rSCAN gives MnBiNO [#129] (pressurized to 12 GPa) a density of states within about 0.2 eV of the Fermi level of 0.432 states/eV per atom, a spin polarisation near the Fermi level of -79.96 % and a largest spin moment on one atom of 3.058 μB.
r²SCAN predicts that scandium gallium carbide (ScGa$_3$C$_3$) [#194] has an energy of formation of -0.06 eV per atom.
r2SCAN-L gives LiB$_3$S$_5$ [#1] a hole mass (harmonic mean over directions) of 1.841 m_e.
PET-OMat-S (machine-learned potential) gives intermetallic Fe$_5$Co$_4$Pt [#123] a volume of 12.0 Å³ per atom.
HSE predicts that Mg$_6$Cd$_2$Zn$_4$Te$_3$Se$_9$ [#6] (cell parameters taken from Mg$_6$Cd$_2$Zn$_4$Te$_3$S$_9$) has an onset of strong absorption (10 per μm) of 3.521 eV, a reflectance at 589 nm of 21.11 %, a refractive index at 589 nm of 2.699, an extinction coefficient at 589 nm of 0.050, a refractive index at 193 nm of 2.561 and an extinction coefficient at 193 nm of 2.190.
GGA-PBEsol gives intermetallic Hf$_3$Ta$_3$In$_2$ [#107] a lowest optical phonon at the zone centre (negative if imaginary) of 66.62 cm⁻¹.
MACE-MPA-0 (machine-learned potential) gives Cu4Se3 [I41/amd] an elastic constant C44 of 2.41 GPa and a Poisson's ratio (Hill average) of 0.446.
WC gives Al$_5$PAs$_2$Sb$_2$ [#119] a theoretical smallest direct gap of 0.821 eV.
r²SCAN gives CaLa2HfO6 [R-3] a median energy of the optical transitions of 8.815 eV.
r2SCAN-L gives Ag2Cr3NbS8 [R-3m] (spins up-up-down) a largest spin moment on one atom of 2.842 μB and an energy relative to the parallel start of 20.37 meV per Cr atom.
r2SCAN+rVV10 predicts that rhenium hexachloride [#162] ((0001)-plane biaxial strain: +2%) has a strain normal to the (0001) plane of -0.441 %.
HISS+SOC predicts that Sc$_6$Zr$_3$SO$_2$ [#12] ([001]–[010] shear strain: +2.25%) has a density of states within about 0.4 eV of the Fermi level of 0.554 states/eV per atom.
DFT-LDA gives carbon disulfide [#64] (pressurized to 0.5 GPa) a theoretical band gap of 2.12 eV.
HSE gives Ag2ZnGeS2Se2 [Fmm2, No. 42] (constrained to the Ag2CdGeS2Se2 lattice) a mean distance to the nearest neighbour of 2.410 Å and a mean distance from the Zn site to its 4 nearest neighbours of 2.521 Å.
rev-vdW-DF2 gives Mo4SnS6Se4 [P3m1] (at 0.5 GPa) a density of states within about 0.4 eV of the Fermi level of 0.519 states/eV per atom.
GFN1-xTB (tight binding) gives AlB$_3$P$_4$ [#160] a volume of 14.2 Å³ per atom.
GGA-PBEsol gives calcium cadmium copper oxide (CaCdCu$_4$O$_6$) [#11] a Poisson's ratio (Hill average) of 0.323, a longitudinal speed of sound in a polycrystal of 4.547 km/s, a transverse speed of sound in a polycrystal of 2.323 km/s and an elastic Debye temperature of 339.2 K.
PET-OMat-S (machine-learned potential) predicts that Ta4VMn5 [P4/mmm] has an elastic constant C44 of 78.51 GPa, a Poisson's ratio (Hill average) of 0.302, a longitudinal speed of sound in a polycrystal of 5.386 km/s, a transverse speed of sound in a polycrystal of 2.866 km/s and an elastic Debye temperature of 396.5 K.
r²SCAN gives Rb$_3$O$_4$F [#139] a lattice constant a of 4.056 Å, a lattice constant c of 19.69 Å, a density of 3.481 g/cm³ and a mean distance to the nearest neighbour of 2.043 Å.
r2SCAN-L predicts that intermetallic Sc$_3$Ir$_2$Zn [#123] (cell parameters taken from Sc$_3$Co$_2$Zn) has a density of states within about 0.2 eV of the Fermi level of 0.330 states/eV per atom.
GW (G0W0 from HSE06) gives SnH$_2$Br$_2$ [#15] a theoretical smallest direct gap of 6.148 eV.
PET-OMat-S (machine-learned potential) predicts that PZO [#148] has a volume of 18.2 Å³ per atom. As measured, PbZrO3 (Pbam) has a volume of 14.25 Å³/atom (300 K, diffraction).
GAM gives Sc5Co [C2/m] a density of states within about 0.2 eV of the Fermi level of 1.344 states/eV per atom.
HSE gives lead tin magnesium telluride (PbSnMgTe$_3$) [#44] ((100)-plane biaxial strain: +2%) a lattice constant a of 4.367 Å, a lattice constant b of 6.470 Å, a lattice constant c of 13.56 Å, a density of 6.351 g/cm³, a mean distance to the nearest neighbour of 3.051 Å and a shortest distance from Sn to its first shell of neighbours of 3.072 Å.
GGA-PBEsol gives Mg$_4$BiSe$_2$Cl [#139] a volume of 22.1 Å³ per atom.
r2SCAN+D3(BJ)-ATM gives C$_2$N$_2$O$_6$S$_2$ [#15] (pressurized to 4.5 GPa) (remark: doubtful) a hole mass (harmonic mean over directions) of 5.344 m_e.
rev-vdW-DF2 gives MnNiS2 [P-4m2] a density of states within about 0.2 eV of the Fermi level of 0.587 states/eV per atom and a mean Fermi velocity of 2.864 10⁵ m/s.
TASK gives LuSe5 [Cmcm] (at 1.5 GPa) a theoretical band gap of 0.00 eV.
r2SCAN+rVV10 predicts that lead selenide [#63] has an energy of formation of -0.64 eV per atom. In experiments on PbSe (Fm-3m), the formation enthalpy is -102.9 kJ/mol (298 K).
GGA-PBEsol predicts that Ti3VO8 [C222] (-1.5% biaxial strain in the (100) plane) has a density of states within about 0.4 eV of the Fermi level of 0.325 states/eV per atom, a spin polarisation near the Fermi level of 78.63 %, a largest spin moment on one atom of 0.825 μB, an energy relative to the unstrained cell of 3.598 meV/atom and a mean in-plane stress, positive in tension of -3.188 GPa.
rev-vdW-DF2 predicts that CaV2O2F8 [C2/m] (at 1 GPa) has a density of 3.093 g/cm³, a mean distance to the nearest neighbour of 1.794 Å and a mean distance from the Ca site to its 6 nearest neighbours of 2.340 Å.
r2SCAN-L predicts that copper silicide (Cu$_7$Si$_2$) [#164] has a density of states within about 0.2 eV of the Fermi level of 0.243 states/eV per atom.